HSEsol gives Ti8Si2C3N (Cm) a mean atomic volume of 12.1 Å^3/atom.

LAK predicts that Rb2MoOCl5 (I4mm) has a net magnetization of 0.11 μB per atom.

r²SCAN gives ordered Hf0.5Ti0.5O2 (Pmmn) a formation energy of -3.52 eV per atom. Measurements on HfTiO4 (orthorhombic alpha-PbO2 type, disordered, Pbcn) find a formation enthalpy of -2034 kJ/mol (powder, 298 K, oxide-melt solution calorimetry with tabulated oxide enthalpies).

PBEsol gives MnNi10 (C2/m) a volumetric mass density of 9.197 g/cm^3, an average nearest-neighbor distance of 2.440 angstrom, a length of lattice vector a of 12.55 angstrom, a b of 3.481 angstrom, a c-axis length of 5.499 angstrom and an interaxial angle β in the conventional cell of 105.2 °.

r²SCAN predicts that BaSrIn4O8 (P1) has an electron band mass of 0.28 m_e.

HSE06 gives FeIr2Ga3 (P4/mmm) (on the lattice of FeCo2Ga3) a calculated energy band gap of 0.00 eV.

optB88-vdW gives MgIn2SnN4 (Pmm2) a N(E) within ~0.2 eV of E_F of 0.031 states/eV per atom.

LDA predicts that C2Cl4N3Sb (Cmcm) (remark: doubtful) has a harmonic mean of the directional hole effective masses of 1.987 m_e.

MACE-MPA-0 (machine-learned potential) gives Hf6VSb2 (P-62m) (remark: without LO-TO splitting) a highest Γ-point phonon frequency of 166 cm-1.

r2SCAN+rVV10 predicts that WMoRe2Te8 (Imm2) has a calculated energy band gap of 0.00 eV.

optPBE-vdW gives Pt2VTeSe5 (Cm) (remark: doubtful: it relaxed to a cell whose proportions differ from the given one's by over 8%) a calculated energy band gap of 0.00 eV.

HSEsol gives scheelite-type PbWO4 a calculated direct band gap of 4.553 eV. Experimentally, it has an optical gap of 4.2 eV (room-temperature reflectance maximum).

PET-MAD-S 1.6 (machine-learned potential) gives In2Ga4PSb5 (P3m1) a VRH shear modulus G of 25.77 GPa, an E_VRH of 65.63 GPa, a stiffness matrix element C11 of 82.75 GPa, a stiffness matrix element C12 of 32.82 GPa, a stiffness matrix element C13 of 24.72 GPa and a stiffness matrix element C33 of 104.9 GPa.

MS-B86bl predicts that monoclinic NbTe2 (C2/m) (+4.5% biaxial strain in the (010) plane, other dimensions held) has a N(E) within ~0.2 eV of E_F of 0.432 states/eV per atom.

HSE06 predicts that KNaBeGeBr6 (R3) (in the KNaBeGeCl6 lattice) has an electron band mass of 0.97 m_e.

PBEsol predicts that Al4As3Sb (P-4m2) has a median ħω of optical transitions of 3.972 eV.